r2SCAN+U gives rodolicoite (ferric orthophosphate) a bulk modulus of 26 GPa. As measured, FePO4 (P3121) has a bulk modulus of 24.2 GPa (high-pressure neutron powder diffraction).